First-principles data

When monoclinic C4H8CuN2O4 in P21/c is calculated with PBEsol+D3(BJ), the magnetic moment is 0.05 μB per atom.

When IrCuZnGa in I-4m2 (+1.2% biaxial strain in the (001) plane) is calculated with r²SCAN, the strain perpendicular to the (001) plane is -1.718 %.

We ran EAM (force field) on tetragonal Mg-Pd-Co compound Mg5Pd4Co in P4/mmm and found that its cell volume per atom is 17.7 Å3/atom.

When hexagonal UReB3 (uranium rhenium boride) in P63/mmc (uniaxial strain ε = +0.8% along [11-20]) is calculated with HSE, the cell volume per atom is 11.2 Å3/atom. Experimentally, unstrained UReB3 (P63/mmc) has a volume of 11.40 Å³/atom (diffraction).

We ran r²SCAN on tetragonal ordered Sn0.5Ge2Si0.5N4 in I-4 and found that its G_Hill is 98.56 GPa, its polycrystalline Young's modulus (Hill) is 254.1 GPa, its elastic stiffness constant C11 is 278.2 GPa, its elastic stiffness constant C12 is 165.6 GPa and its elastic stiffness constant C13 is 161.2 GPa.

When trigonal Nb2C (niobium carbide) in P-3m1 (strained +2.4% in shear between [1-100] and [11-20]) is calculated with MS-PBEl, the DOS within ~0.2 eV of EF is 0.392 states/eV per atom, the mean magnitude of the group velocity on the Fermi surface is 3.076 10⁵ m/s, the energy relative to the unstrained structure is 3.418 meV per atom and the shearing stress (τ) is 3.238 GPa.

We ran r²SCAN on tetragonal Ba-Zn-Bi compound BaZn2Bi2 in I4/mmm (uniaxial [110] strain of +1.5%, laterally clamped) and found that its calculated bandgap energy is 0.00 eV.

We ran r²SCAN on monoclinic Sr-Cu-Sn compound Sr2Cu6Sn in C2/m and found that its cell volume per atom is 18.5 Å3/atom.

When SrO2 in Pnma (+0.5% biaxial strain in the (010) plane) is calculated with r²SCAN, the cell volume per atom is 17.6 Å3/atom. Experiment gives unstrained SrO2 (I4/mmm) a volume of 13.76 Å³/atom (diffraction).

When B1 AlN (uniaxial [110] strain of -3%, laterally clamped) is calculated with MEAM (force field), the energy relative to the unstrained structure is 15.67 meV per atom and the axial stress under uniaxial loading (tensile positive) is -20.42 GPa.

When orthorhombic W-Ir-Rh compound W4IrRh3 in Fmm2 is calculated with r²SCAN, the DOS within ~0.2 eV of EF is 0.684 states/eV per atom.

When Li2HCl in R-3m (+2% biaxial strain in the (0001) plane) is calculated with HSE06@PBE, the calculated bandgap energy is 5.03 eV.

When cubic Ti-In compound TiIn7 in Fm-3m is calculated with HSEsol (remark: without LO-TO splitting), the maximum zone-center phonon frequency (no LO-TO splitting) is 146 cm^-1.

We ran GGA-PBEsol on tetragonal Hf-Ta-In compound Hf3Ta3In2 in I4mm and found that its cell volume per atom is 19.7 Å3/atom.

We ran HSE on tetragonal Rh-Ir-Al compound Rh3IrAl4 in P4/mmm (biaxial ε∥ = +2%, (110) plane) and found that its DOS within ~0.2 eV of EF is 0.174 states/eV per atom, its energy relative to the unstrained structure is 13.34 meV per atom and its avg. in-plane stress (+ = tension) is 7.718 GPa.

When triclinic MnTiF6 (manganese titanium fluoride) in P-1 is calculated with r²SCAN, the magnetic moment is 0.00 μB per atom.

When cubic Ru-Cu compound RuCu in Pm-3m is calculated with HSE, the DOS within ~0.2 eV of EF is 0.785 states/eV per atom and the mean magnitude of the group velocity on the Fermi surface is 5.675 10⁵ m/s.

We ran GGA-PBEsol on hexagonal Zn-Au-Ga compound ZnAu2Ga in P63/mmc (under an applied pressure of 7.5 GPa) and found that its DOS within ~0.2 eV of EF is 0.187 states/eV per atom.

We ran r²SCAN on CaTiPb2O6 in P4mm and found that its electron band mass is 0.38 m₀.

When rhombohedral RbYbSe2 (rubidium ytterbium selenide) in R-3m (biaxial ε∥ = +0.5%, (0001) plane) is calculated with HSE (remark: doubtful: two programs disagree under PBEsol), the a is 4.171 Å, the mean nearest-neighbour distance is 2.992 Å, the minimum first-shell coordination distance d_min of Se is 2.846 Å and the longest Se bond length in the first coordination shell is 2.846 Å. Measurements on unstrained RbYbSe2 (R-3m) find a = 4.137, c = 23.643 Å (single crystal, 200 K, single-crystal X-ray diffraction).

When monoclinic SnGe5 (tin germanide) in P21/m (+1.5% biaxial strain parallel to (001), zero out-of-plane strain) is calculated with r²SCAN, the DOS within ~0.4 eV of EF is 0.055 states/eV per atom, the energy relative to the unstrained structure is 4.674 meV per atom and the avg. in-plane stress (+ = tension) is 2.196 GPa.

We ran HSE12+SOC on triclinic BiSe2 (bismuth selenide) in P-1 (under an applied pressure of 3 GPa) and found that its calculated minimum direct band gap is 0.412 eV and its reciprocal of the direction-averaged inverse hole effective mass is 0.162 m₀.

When TaPtSSe3 in P3m1 is calculated with r2SCAN+D3(BJ), the calculated bandgap energy is 0.00 eV.

We ran GGA-PBEsol on ZrSnSe2S2 in P-4 and found that its calculated minimum direct band gap is 1.070 eV.